3R-MoS2 (R3m), +0.75% shear strain between [0001] and [11-20]
functional: vdW-DF-cx
remark: doubtful: the differences between the cells may be largely numerical noise or rounding
harmonic mean of the directional hole effective masses: 0.681 m_e
experimental value: unstrained MoS2 (2H, P63/mmc): hole mass = 0.8 m_e (in the basal plane, 20 K, ARPES)

CoNiB (Fmmm)
functional: DFT (PBEsol)
cell length a: 4.152 angstrom
lattice constant b: 6.935 angstrom
lattice parameter c: 6.987 angstrom
density ρ: 8.481 g/cm^3
average nearest-neighbor distance ⟨dNN⟩: 2.097 angstrom
distance from boron to the closest atom in its first coordination shell: 2.076 angstrom

wurtzite InSb, -2% biaxial strain in the (0001) plane
functional: PET-OMAD-S (machine-learned potential)
volume per atom: 33.7 Å3/atom
experimental value: unstrained InSb (F-43m): volume = 34.12 Å³/atom (diffraction)

CuIn2GeO6 (P-6m2), +1.5% biaxial strain in the (11-20) plane
functional: CHGNet 0.3.0 (machine-learned potential)
volume per atom: 12.2 Å3/atom

Au3Ag2In2Si3 (Pm)
functional: r2SCAN meta-GGA
theoretical band gap Eg: 0.00 eV

IrCo (R-3m), -1.2% uniaxial strain along [0001]
functional: DFT (PBEsol)
net spin moment: 0.00 μB per atom

wurtzite InP
functional: SevenNet-0 (machine-learned potential)
volume per atom: 26.4 Å3/atom
experimental value: InP (F-43m): volume = 25.41 Å³/atom (diffraction)

LiTaO3 (R-3c), at 12 GPa
functional: PET-MAD-S 1.6 (machine-learned potential)
volume per atom: 9.9 Å3/atom
experimental value: LiTaO3 (R3c) at ambient pressure: volume = 10.56 Å³/atom (diffraction)